Simulation summary

MgZn4SeTe4 [#44], under uniaxial strain of -2.4% in the [001] direction by r²SCAN => volume 28.1 Å³ per atom
Zn-Cd-Sn compound Zn3CdSn8 [#221] by HSE => volume 26.1 Å³ per atom
Fr2NbSeI5 [#107] by PET-MAD-S 1.6 (machine-learned potential) => volume 42.6 Å³ per atom
WMo2S5Te [#156], biaxially strained by +0.5% in the (0001) plane by GFN1-xTB (tight binding) (remark: doubtful: it relaxed to a cell whose proportions differ from the given one's by over 8%) => volume 17.5 Å³ per atom
silver thallium telluride AgTlTe [#187] by GGA-PBEsol => volume 28.9 Å³ per atom [expt.: AgTlTe (Pnma): volume = 27.44 Å³/atom (diffraction)]
Sn3Pb3S2Se4 [C2], +0.5% biaxial strain in the (010) plane by r2SCAN+SOC => volume 27.8 Å³ per atom
YAgSSe [#166] by rMS-RPBEl => volume 23.7 Å³ per atom
Nb-Ir-Pd compound Nb2IrPd [#123] by r²SCAN => volume 16.0 Å³ per atom